{"compound": "PbSnTe2", "space_group": "P4/mmm", "method": "HSE06", "calculated E_g [eV]": 0.35}
{"compound": "Hf5Ru3", "space_group": "P4/mmm", "system": "in the unit cell of Ti5Ru3", "method": "HSE06", "calculated E_g [eV]": 0.00}
{"compound": "C6H12N2O8", "space_group": "P-1", "method": "rVV10", "remark": "doubtful", "m_h* (harmonic average over directions) [m_0]": 3.118}
{"compound": "Ta4CrW3N4", "space_group": "I4mm", "system": "+3% biaxial strain in the (001) plane, other dimensions held", "method": "HSE06", "near-Fermi-level density of states (DOS, window half-width ≈ 0.4 eV) [states/eV per atom]": 0.254, "strain energy [meV per atom]": 53.41, "direction-averaged in-plane stress σ_ip (positive for tension) [GPa]": 22.11}
{"compound": "Ta2Ru", "space_group": "P-3m1", "method": "revTPSS", "near-Fermi-level density of states (DOS, window half-width ≈ 0.2 eV) [states/eV per atom]": 0.394}
{"compound": "RbZnInCl6", "space_group": "P312", "method": "optPBE-vdW", "lowest optical phonon frequency at Γ (imaginary shown as negative) [cm^-1]": 54.57}
{"compound": "Nb2Au4Cd3", "space_group": "P-3m1", "system": "in the unit cell of Zr2Au4Cd3", "method": "LDA", "near-Fermi-level density of states (DOS, window half-width ≈ 0.2 eV) [states/eV per atom]": 0.628}
{"compound": "Ba2HfOS3", "space_group": "Immm", "system": "+1% biaxial strain in the (001) plane, other dimensions held", "method": "r²SCAN", "strain energy [meV per atom]": 2.871, "direction-averaged in-plane stress σ_ip (positive for tension) [GPa]": 2.027}
{"compound": "NiZn3Mn8O16", "space_group": "P-4m2", "method": "PBE+U", "highest spin magnetic moment among all atomic sites [Bohr magnetons]": 3.860}
{"compound": "Cr8Co", "space_group": "I4/mmm", "system": "+2.4% uniaxial strain along [100]", "method": "r²SCAN", "remark": "doubtful", "mean atomic volume [Å3/atom]": 11.5}
{"compound": "Sn2Pb5Si", "space_group": "Pmm2", "method": "r²SCAN", "mass per unit volume [g/cm³]": 7.272, "mean nearest-neighbour distance [angstrom]": 2.856, "a [angstrom]": 4.613, "length of lattice vector b [angstrom]": 4.698, "cell parameter along the c axis [angstrom]": 13.71, "⟨d_NN⟩ (Pb site, 4-fold coordination) [angstrom]": 2.941}
{"compound": "OsS2Br12", "space_group": "C2/m", "method": "HISS", "highest spin magnetic moment among all atomic sites [Bohr magnetons]": 1.494}
{"compound": "Li3TaO4 (lithium orthotantalate)", "space_group": "I-43m", "method": "r²SCAN", "compression modulus [GPa]": 107}
{"compound": "HfZrMo4O16", "space_group": "C2", "system": "under biaxial strain of +1% in the (001) plane", "method": "r2SCANh", "calculated direct gap E_g,dir [eV]": 4.170, "median optical transition energy [eV]": 7.984}
{"compound": "MnP-type palladium monosilicide", "space_group": "Pnma", "system": "uniaxially strained by +0.75% along [010]", "lab value": "PdSi (Pnma): a = 5.599, b = 3.381, c = 6.133 Å (diffraction, on the paper's own axes); unstrained PdSi (MnP type, Pnma): density 7.693 g/cm³ (X-ray density)", "method": "r²SCAN", "a [angstrom]": 5.565, "length of lattice vector b [angstrom]": 3.491, "cell parameter along the c axis [angstrom]": 6.106, "mass per unit volume [g/cm³]": 7.532, "mean nearest-neighbour distance [angstrom]": 2.436, "distance from palladium to the closest atom in its first coordination shell [angstrom]": 2.436}
{"compound": "HgBe4S3Se2", "space_group": "Imm2", "method": "MS-PBEl", "remark": "doubtful: it includes the strain energy of another functional's geometry", "heat of formation [eV/atom]": -0.75}